First-principles data

formula & space group & case & method & remark & result & lab value \\
\hline
Er$_3$Co$_2$Zn & P4/mmm, #123 & - & PET-OMat-S (machine-learned potential) & - & atomic volume 19.4 Å^3/atom & - \\
Ag3PO4 & P-43n & +2.25% biaxial strain in the (001) plane & PBEsol & - & atomic volume 13.5 Å^3/atom & unstrained Ag3PO4 (P-43n): volume = 13.68 Å³/atom (diffraction) \\
dimanganese boride (Mn$_2$B) & I4/mcm, #140 & +3% (001) biaxial strain & r2SCAN & - & atomic volume 8.9 Å^3/atom & unstrained Mn2B (I4/mcm): volume = 9.29 Å³/atom (diffraction) \\
CrMoAs2 & Pmc21 & at 8 GPa & HSE12s & - & atomic volume 14.1 Å^3/atom & - \\
ZrOI2 & R3m & - & rev-vdW-DF2 & - & C$_{33}$ 38.88 GPa; C$_{44}$ 7.78 GPa; Poisson's ratio ν$_H$ in the Hill approximation 0.301 & - \\
C$_{10}$H$_6$O$_6$ & C2/c, #15 & external pressure of 6 GPa & r2SCAN+D3(BJ) & - & atomic volume 8.0 Å^3/atom & C10H6O6 (C2/c) at ambient pressure: volume = 10.47 Å³/atom (296 K, diffraction) \\
In$_2$PAs & P$\bar{3}$m1, #164 & - & GFN1-xTB (tight binding) & doubtful: it relaxed to a cell whose proportions differ from the given one's by over 8%; without LO-TO splitting & highest Γ-point phonon frequency 269 1/cm & - \\
SnPbSi4CGe5 & R3 & +0.8% biaxial strain in the (0001) plane & r2SCAN & - & electronic density of states near the Fermi level (within about 0.4 eV) 0.135 states/eV per atom; strain energy 1.244 meV atom⁻¹; ⟨σ$_∥$⟩ (tension positive) 1.311 GPa & - \\
SrAg$_2$Si$_2$ & I4/mmm, #139 & -1% (001) biaxial strain & PET-OMAD-S (machine-learned potential) & - & atomic volume 19.3 Å^3/atom & unstrained SrAg2Si2 (I4/mmm): volume = 20.11 Å³/atom (diffraction) \\
gallia (Ga$_2$O$_3$) & Pnma, #62 & under uniaxial strain of +2.25% in the [100] direction & PET-OMat-S+D3(BJ) (machine-learned potential) & - & strain energy 4.595 meV atom⁻¹; uniaxial normal stress (compression negative) 5.526 GPa & - \\
Al$_5$P$_2$As$_3$ & I$\bar{4}$m2, #119 & external pressure of 4 GPa & HLE17 & - & optical transition energy (median) 5.475 eV & - \\
In$_2$Ge$_2$S$_7$ & Fd$\bar{3}$m, #227 & - & r2SCAN & - & density 4.415 g/cm³; nearest-neighbor distance averaged over all atoms 2.453 Å; unit cell dimension a 12.17 Å; first-shell ⟨d⟩ at the S site 2.447 Å & - \\
CeIr$_3$B & Pm$\bar{3}$m, #221 & -1.6% (001) biaxial strain & PBEsol & - & spin polarization near E$_F$ 29.83 %; max. atomic spin moment m$_s$ 0.128 μB; strain energy 10.48 meV atom⁻¹; ⟨σ$_∥$⟩ (tension positive) -7.095 GPa & - \\
EuNiSn3 & I4mm & - & r2SCAN & - & total magnetic moment per atom 1.38 μB per atom & - \\
MnSiAl$_2$ & I4/mmm, #139 & - & PBEsol & - & atomic volume 13.3 Å^3/atom & - \\
naquite (iron monosilicide) & - & -4.5% (110) biaxial strain & r2SCAN & doubtful: two programs disagree under PBEsol & reflectance at 589 nm 47.98 %; index of refraction n for 589 nm light 4.316; k at 589 nm 2.219; index of refraction n for 193 nm light 2.946 & - \\